First-principles data

When α-PbO2-type SnO2 (Pbcn) (-2.25% uniaxial strain along [100]) is calculated with PBEsol (remark: without LO-TO splitting), the highest Γ-point phonon frequency is 718 cm⁻¹. In the lab, unstrained SnO2 (rutile, P42/mnm) shows a highest zone-centre phonon of 779.2 cm⁻¹ (powder, Raman).

When an isolated sheet of B2PN is calculated with AM05 (remark: without LO-TO splitting), the highest Γ-point phonon frequency is 1273 cm⁻¹.

We ran HSE06@PBE on Al3BN4 (P-43m) ((001) biaxial strain, ε = +3.6%) and found that its calculated band gap E_g is 4.22 eV.

We ran AM05 on Ti3CrMo2N6 (P-6) (+1.5% biaxial strain in the (0001) plane) and found that its net magnetization is 0.03 μ_B/atom.

When PbSrTi2O6 (P4mm) is calculated with SevenNet-0 (machine-learned potential), the volume is 12.6 A^3/atom.

When AuCu5Sn4Bi2 (Cm) ((001) biaxial strain, ε = -0.75%) is calculated with PET-OMAD-S (machine-learned potential), the volume is 19.7 A^3/atom.

When BiBr (C2/m) is calculated with rVV10 (remark: doubtful: the gap is so narrow that the bands may be inverted), the orientationally averaged effective hole mass (harmonic average) is 0.384 m0.

We ran SevenNet-0 (machine-learned potential) on ZnHgSeTe (Pmm2) ((100) biaxial strain, ε = +1%) and found that its volume is 30.3 A^3/atom.

When FeMoSi2 (P21) is calculated with PBEsol, the density of states within about 0.2 eV of the Fermi energy is 0.780 states/eV per atom, the spin polarization ratio near the Fermi energy is 3.54 % and the highest spin moment of any atom is 0.268 Bohr magnetons.

We ran r²SCAN+D4 on AlGaSb2 (P-4m2) and found that its lowest optical phonon frequency at Γ (imaginary shown as negative) is 72.95 cm⁻¹.

When Sn2ZrTiO6 (Pmm2) (keeping the Pb2ZrTiO6 lattice) is calculated with HSE06, the calculated band gap E_g is 2.36 eV.

When BaPbHfZrO6 (Pmmm) (uniaxially strained by -2% along [010]) is calculated with PBEsol, the volume is 14.2 A^3/atom.

We ran PBE on MnP-type NiGe ((010) biaxial strain, ε = -1%) and found that its maximum first-shell Ni–neighbour separation r_max is 2.821 Å and its out-of-plane strain normal to (010) is 1.229 %.

When ScZnAlO4 (R3m) ((0001) biaxial strain, ε = +2%) is calculated with PBEsol, the energy difference ΔE with respect to the unstrained lattice is 7.785 meV/atom and the mean biaxial stress (tension positive) is 5.608 GPa.

When Li2Fe4OF8 (Cc) is calculated with PBE+U, the net magnetization is 0.00 μ_B/atom.

When Gd2Mn3Ru (Ama2) is calculated with PBE+U, the lattice constant a is 8.918 Å, the b-axis lattice constant is 9.412 Å and the length of lattice vector c is 5.157 Å.